Computed values

Within r²SCAN, Rh$_{2}$ThB$_{2}$C [#139] is found to have an atomic volume of 13 Å^3/atom.
Zn$_{2}$Cu$_{2}$O$_{3}$ [#5] was studied in r²SCAN, where its atomic volume equals 13 Å^3/atom.
anti-litharge copper(I) iodide was studied in HSE06+D3, where its atomic volume equals 25 Å^3/atom. Experiment gives CuI (F-43m) a volume of 27.74 Å³/atom (diffraction).
Ni$_{3}$Y$_{4}$Si$_{4}$ [#187] was studied in r²SCAN, where its atomic volume equals 19 Å^3/atom.
Within r2SCAN+rVV10, GaPtThGe$_{2}$ [#107] is found to have an atomic volume of 19 Å^3/atom.
Al$_{6}$MgSiC$_{4}$O$_{4}$ [#6] was studied in r²SCAN, where its atomic volume equals 11 Å^3/atom.
Within r2SCAN+rVV10, CaPbO$_{4}$H$_{4}$ [#10] is found to have an atomic volume of 11 Å^3/atom.
Within r2SCAN+rVV10, RuLa$_{2}$Li [#225] is found to have an atomic volume of 24 Å^3/atom.
Within r²SCAN, ThAcN$_{2}$ [#166] is found to have an atomic volume of 19 Å^3/atom.
Within r²SCAN, Sr$_{4}$LiB$_{3}$N$_{6}$ [#229] is found to have an atomic volume of 15 Å^3/atom. As measured, it has a volume of 14.80 Å³/atom (diffraction).
Within r²SCAN, Pd$_{2}$Dy$_{5}$Sb [#140] is found to have an atomic volume of 25 Å^3/atom.
ScYGeI [#156] was studied in r²SCAN, where its atomic volume equals 28 Å^3/atom.